First-principles data

PbBi2Te4 (space group I-4m2)
functional: PET-OMAD-S (machine-learned potential)
lowest Γ-point phonon frequency excluding acoustic modes (imaginary reported as negative): -65.32 cm-1

ordered InAs0.5Sb0.5 (space group P3m1), under an applied pressure of 1.5 GPa
functional: AM05
remark: without LO-TO splitting
top zone-centre optical mode: 209 cm-1

ordered Hf0.75Zr0.25O2 (space group P-4m2)
functional: DFT-PBEsol
lowest Γ-point phonon frequency excluding acoustic modes (imaginary reported as negative): 38.80 cm-1
relative permittivity ε_r (electronic contribution, averaged over directions): 5.249

NaMnAs (space group P4/nmm)
functional: DFT-PBEsol
a: 4.029 angstrom
c: 7.032 angstrom
density: 4.447 g cm⁻³
⟨d_NN⟩: 2.665 angstrom
observed: a = 4.213, c = 7.096 Å (high-resolution X-ray diffraction), density = 4.09 g/cm³ (Cu2Sb type, measured density)

ordered InP0.25As0.75 (space group Amm2)
functional: DFT-PBE
formation energy: -0.25 eV atom⁻¹

zinc blende AlP (space group F-43m)
functional: GFN1-xTB (tight binding)
mean atomic volume: 21.5 Å³ per atom

HgSe (space group P3221)
functional: DFT-PBE
remark: doubtful
density: 7.770 g cm⁻³
a: 4.556 angstrom
observed: HgSe (sphalerite, F-43m): density = 8.25 g/cm³

olivine-type CoPO4
functional: PBE+U
maximum local spin moment: 3.100 Bohr magnetons
observed: ordered moment = 3.1 μB (for Co, neutron powder diffraction)

CaLaAlO4 (space group I4mm)
functional: HSE06@PBE
computed direct band gap: 5.352 eV

Sn2Sb2Se5 (space group Cm), -3% uniaxial strain parallel to [100]
functional: DFT-r2SCAN
longest Se bond length in the first coordination shell: 3.259 angstrom
mean ε_trans: 0.634 %

Sc5Al2N7 (space group C2/m)
functional: DFT-PBEsol
formation energy: -1.78 eV atom⁻¹

ZrTiSi2 (space group Pmn21), +2% biaxial strain in the (010) plane, other dimensions held
functional: DFT-PBE
N(E) within ~0.2 eV of E_F: 0.319 states/eV per atom
strain energy: 13.47 meV per atom
average in-plane stress (σ_xx + σ_yy)/2 (tensile > 0): 6.308 GPa

In2Ga4P5As (space group Cm)
functional: PET-OMAD-S+D3(BJ) (machine-learned potential)
θ_D^el: 331.3 K

ScInAl2O6 (space group P-3m1)
functional: DFT-r2SCAN
directionally averaged hole effective mass (harmonic mean): 1.607 m_e

CuPt-ordered Ga0.5Al0.5As (space group R3m), -0.75% uniaxial strain parallel to [0001]
functional: PET-OMat-S+D3(BJ) (machine-learned potential)
remark: without LO-TO splitting
top zone-centre optical mode: 366 cm-1

CdPbSSe (space group R3m)
functional: PBE+rVV10L
directionally averaged hole effective mass (harmonic mean): 0.776 m_e

ordered Sr0.5Ba0.5Hf0.5Zr0.5O3 (space group P4/mmm)
functional: DFT-r2SCAN
formation energy: -3.68 eV atom⁻¹

LiSbSe2 (space group R-3m)
functional: r2SCAN+D3(BJ)
directionally averaged hole effective mass (harmonic mean): 0.658 m_e

Ti2IrPtSi4 (space group Pm)
functional: r2SCAN+rVV10
remark: doubtful: it includes the strain energy of another functional's geometry
formation energy: -0.55 eV atom⁻¹

Co3IrSi4 (space group R3)
functional: GFN1-xTB (tight binding)
bulk modulus B: 170 GPa

Na6MnCl8 (space group Fm-3m), +1.5% uniaxial strain parallel to [110]
functional: DFT-PBEsol
density: 2.269 g cm⁻³
⟨d_NN⟩: 2.664 angstrom
minimum first-shell coordination distance d_min of Mn: 2.524 angstrom
longest Mn bond length in the first coordination shell: 2.528 angstrom
mean ε_trans: -0.400 %

rutile TiO2 (space group P4_2/mnm)
functional: MACE-MPA-0 (machine-learned potential)
bulk modulus B: 199 GPa
observed: bulk modulus = 222 GPa (rutile, K' fixed at 4, high-pressure X-ray diffraction)

zinc blende Si0.5Ge0.5, biaxially strained by +0.8% in the (110) plane
functional: GW (G0W0 from PBE)
computed direct band gap: 2.361 eV

CaCoSi2O6 (space group C2/c), +2% uniaxial strain along [010]
functional: PBEsol+U
magnetic moment: 0.30 Bohr magnetons per atom